Crystal  Space group  System  Theory  Remark  Result  experiment
orthorhombic TaPt  Pmma  under uniaxial strain of +2% in the [001] direction, other dimensions fixed  DFT (LDA)  -  calculated band gap 0.0 eV  unstrained TaPt (phase not stated): band gap = 0 eV (a metal, no gap)
tetragonal Cs2TlVSe4  I-42m  at p = 2 GPa  hybrid DFT (HSE06)  -  calculated E_g^dir 2.308 eV  -
tetragonal Zr4AuGe  I422  -  PET-OMAD-S (machine-learned potential)  -  mean atomic volume 20 Å³ per atom  -
epsilon-tantalum mononitride  P-62m  under biaxial strain of +1.6% in the (0001) plane  WC  -  mean atomic volume 12 Å³ per atom  unstrained TaN (P-62m): volume = 11.34 Å³/atom (diffraction)
tetragonal TaW5Nb2  I4/mmm  -  DFT (PBEsol)  -  mean atomic volume 16 Å³ per atom  -
cubic Ba2SnNbO6  Fm-3m  -  LDA (VWN)  -  electronic density of states near the Fermi level (within about 0.2 eV) 0.186 states/eV per atom  -
tetragonal AgCo2BO4  I-42m  -  rVV10  not the ground state  reciprocal of the direction-averaged inverse hole effective mass 1.738 m₀; highest spin magnetic moment among all atomic sites 2.496 μB  -
cubic ScPtPdIn  F-43m  under biaxial strain of -1.2% in the (111) plane  DFT (r2SCAN)  without LO-TO splitting  highest Γ-point phonon frequency 226 1/cm  -
hexagonal Fe3Sn2Pb  P-6m2  -  AM05  -  magnetic moment 1.1 μB/atom  -
rock-salt indium(III) arsenide  Fm-3m  [110] axis strained uniaxially by -3%  OFR2  -  calculated band gap 0.0 eV  unstrained InAs (sphalerite, F-43m): band gap = 0.36 eV (at Γ)
rhombohedral Ta2VMo2  R-3m  -  PET-MAD-S 1.6 (machine-learned potential)  -  ΔE_f -0.1 eV/atom  -
tetragonal HfNb2N  P4/nmm  -  TM  doubtful: the average over energy may be far from the value at the Fermi level itself, and can even change the other way  electronic density of states near the Fermi level (within about 0.2 eV) 0.831 states/eV per atom  -
orthorhombic TaNbAsP  Pmm2  -  hybrid DFT (HSE06)  without LO-TO splitting  highest Γ-point phonon frequency 393 1/cm  -
tetragonal NbTiSi  I4/mmm  -  mBEEF  -  electronic density of states near the Fermi level (within about 0.2 eV) 0.594 states/eV per atom  -
orthorhombic CBrN  Pmmn  at p = 6 GPa  PET-OMat-S+D3(BJ) (machine-learned potential)  -  mean atomic volume 16 Å³ per atom  -
ReAg8  I4/mmm  -  r2SCAN+rVV10  -  magnetic moment 0.3 μB/atom  -